AlFeV in Imma was studied in r²SCAN, where its bulk modulus equals 116 GPa.
Within r2SCAN+rVV10, AgLuCaTe3 in Pnma is found to have a bulk modulus of 44 GPa.
OsIr2O6 in Pbcn was studied in r²SCAN, where its bulk modulus equals 259 GPa.
Within r2SCAN+U, CaMnSi2O6 in C2/c is found to have a bulk modulus of 107 GPa. Measurements on it find a bulk modulus of 97.3 GPa (single crystal, high-pressure single-crystal X-ray diffraction).
MgAl2RuO6 in R-3 was studied in r²SCAN, where its bulk modulus equals 226 GPa.
Ti2VO5 in Cc was studied in r2SCAN+U, where its bulk modulus equals 187 GPa.
Within r²SCAN, TcCd6O8 in Fm-3m is found to have a bulk modulus of 132 GPa.
Within r2SCAN+rVV10, CdSrK2Sb2 in Pmc21 is found to have a bulk modulus of 27 GPa.